Calculated properties

r2SCAN+D4 predicts that moncheite (PtTe2) has a magnetic moment per atom of 0.00 μ_B/atom.
r2SCAN meta-GGA predicts that ScHfTiN3 (space group P3m1, No. 156) has a magnetic moment per atom of 0.00 μ_B/atom.
r2SCAN meta-GGA gives the (30-1) face of Y4ZrRuRhN (space group C2, No. 5) a work function of 3.10 eV.
HSE06 hybrid DFT gives Be3AlN3 (space group P-31m) a theoretical band gap of 5.22 eV.
r2SCAN meta-GGA gives FeTe (space group P63/mmc) a cell volume per atom of 20.9 Å^3/atom. Experimentally, it has a volume of 17.67 Å³/atom (diffraction).
AMSET (on r2SCAN's bands) predicts that ordered Sn0.5Si0.5O2 (space group I41/amd, No. 141) (wavelength: 248, thickness: 2000, diameter: 80, bias: 5, gap: HSE06, bands: semilocal) has a μ_n (photodiode) of 138.3 cm²/Vs and a hole mobility in the photodiode of 7.4 cm²/Vs.
r2SCAN meta-GGA predicts that Cr2IrB6 (space group Cmcm) has a theoretical band gap of 0.00 eV.
HSE06 hybrid DFT gives beta-In2S3 a density of 4.51 g/cm³ and a decomposition energy (negative if stable) of -40 meV/atom. Measurements on it find a density of 4.613 g/cm³ (β, single crystal).
r2SCAN meta-GGA gives the (001) face of Sr2Pd2Al (space group Immm, No. 71) a work function of 2.02 eV.
Boltzmann equation in r2SCAN+rVV10 predicts that WSiP3 (space group P-3m1, No. 164) (temperature: 300) has a mean relative phonon linewidth at 300 K (dispersion-corrected r2SCAN) of 0.2 % and a fraction of the phonon thermal conductivity carried by interband tunneling at 300 K (r2SCAN BTE) of 0.00 %.
r2SCAN meta-GGA gives Ga10ON8 (space group P3m1) an E_form of -0.60 eV atom⁻¹.
r2SCAN+rVV10 predicts that Se3S (space group P3121) has a shear modulus of 10 GPa and an E-modulus of 26 GPa.
DFT (PBEsol) predicts that Ir2HfGa (space group I4/mmm) has a theoretical band gap of 0.00 eV.
HSE06 hybrid DFT predicts that GaSiTe (space group R-3m, No. 166) has a theoretical band gap of 1.10 eV.
r2SCAN meta-GGA predicts that the (111) surface of Ta7CrFe8Sb8 (space group F-43m) has a γ_surf of 1.88 J/m².
r2SCAN meta-GGA gives Ni9In7Ga2 (space group P6/mmm, No. 191) a shear modulus of 63 GPa and an E-modulus of 161 GPa.